First-principles data

ordered Sn0.5Si0.5O2 in C2221 was studied in MACE-MPA-0 (machine-learned potential), where its volume per atom equals 17.9 Å3/atom.

ordered Al0.5In0.5Sb in P-4m2 was studied in MACE-MPA-0 (machine-learned potential), where its volume per atom equals 32.8 Å3/atom.

ZrGe2SiO8 in Cmmm was studied in DFT-r2SCAN, where its volume per atom equals 9.8 Å3/atom.

Within PBE+D3(BJ), zinc-blende GaSb in F-43m is found to have a volume per atom of 29.1 Å3/atom.

Within DFT (LDA), Ir3Pd in Pm-3m is found to have a volume per atom of 13.9 Å3/atom.

thortveitite-type In2Ge2O7 in C2/m was studied in DFT-r2SCAN, where its volume per atom equals 13.0 Å3/atom. As measured, In2Ge2O7 (C2/m) has a volume of 12.73 Å³/atom (300 K, diffraction).

Within DFT-PBE, Co2FeAl in P4/mmm is found to have a volume per atom of 11.7 Å3/atom.

ordered InAs0.375P0.125Sb0.5 in P3m1 was studied in PET-OMAD-S (machine-learned potential), where its volume per atom equals 31.0 Å3/atom.

BaPbHfZrO6 in Pmmm was studied in DFT-PBEsol, where its volume per atom equals 14.3 Å3/atom.

MgGeCSe in Pmm2 was studied in PBE+D3, where its volume per atom equals 18.3 Å3/atom.

Within DFT-PBEsol, AlCu in P4/mmm is found to have a volume per atom of 13.1 Å3/atom. In experiments on AlCu (C2/m), the volume is 14.03 Å³/atom (diffraction).

C14 ScOs2 was studied in DFT-PBEsol, where its volume per atom equals 16.3 Å3/atom.

Within AM05, cubic CsI is found to have a volume per atom of 48.2 Å3/atom. Experimentally, CsI (Pm-3m) has a volume of 47.62 Å³/atom (diffraction).

rock salt LuS in Fm-3m was studied in DFT-PBE, where its volume per atom equals 19.5 Å3/atom. Experiment gives it a volume of 18.82 Å³/atom (diffraction).

MgAl2 in Cmcm was studied in PET-MAD-S 1.6 (machine-learned potential), where its volume per atom equals 17.8 Å3/atom.

K4HgAsP in R3m was studied in DFT-PBEsol, where its volume per atom equals 36.1 Å3/atom.

MoSi2-type Zr2Pd in I4/mmm was studied in DFT-PBEsol, where its volume per atom equals 19.4 Å3/atom. Measurements on it find a volume of 19.87 Å³/atom (diffraction).

ordered BeSi0.5Ge0.5As2 in I-4 was studied in DFT-r2SCAN, where its volume per atom equals 19.4 Å3/atom.

Within PET-OMAD-S+D3(BJ) (machine-learned potential), ordered In0.375Ga0.625Se in Cm is found to have a volume per atom of 24.6 Å3/atom.

Within r2SCAN+D3(BJ), BiSbSeTe2 in P2/m is found to have a volume per atom of 32.0 Å3/atom.

W3S5Se in Cm was studied in PBE+D3(BJ), where its volume per atom equals 17.8 Å3/atom.

ordered NbAs0.5P0.5 in Pc was studied in DFT-PBE, where its volume per atom equals 16.9 Å3/atom.

Within DFT-PBE, rock salt ScN is found to have a volume per atom of 11.5 Å3/atom. When it is measured, the volume is 11.46 Å³/atom (diffraction).

InP was studied in PBE+D3(BJ), where its volume per atom equals 25.8 Å3/atom. In experiments on InP (F-43m), the volume is 25.27 Å³/atom (diffraction).